Mn1 Se1 (I-4m2), -3.6% biaxial strain in the (110) plane / SevenNet-0 (machine-learned potential) (remark: doubtful) / mean atomic volume: 25.8 Å³/atom; vs experiment: unstrained Mn1 Se1 (P63mc): volume 24.70 Å³/atom (diffraction)
ScIn3Al2N6 (Cm) / DFT (PBEsol) / mean atomic volume: 13.5 Å³/atom
Co9S8 (Fm-3m), -0.75% biaxial strain in the (110) plane / MACE-MPA-0 (machine-learned potential) / mean atomic volume: 13.8 Å³/atom; vs experiment: unstrained Co9S8 (Fm-3m): volume 14.39 Å³/atom (diffraction)
wurtzite ZnS (P63mc), -2.4% uniaxial strain along [11-20] / PBEsol+D3(BJ) / mean atomic volume: 18.9 Å³/atom; vs experiment: unstrained ZnS (P63mc): volume 19.81 Å³/atom (diffraction)
N2 Nb1 Zr1 (P4/mmm), +1% biaxial strain in the (001) plane / MACE-MPA-0 (machine-learned potential) / mean atomic volume: 11.8 Å³/atom
Li2BaSrH6 (P4/mmm) / PET-MAD-S 1.6 (machine-learned potential) / mean atomic volume: 11.9 Å³/atom
orthorhombic FeS2 / PET-OMat-S (machine-learned potential) / mean atomic volume: 13.6 Å³/atom; vs experiment: volume 13.61 Å³/atom (diffraction)
S2 Zr1 (P-3m1) / DFT-LDA / mean atomic volume: 21.1 Å³/atom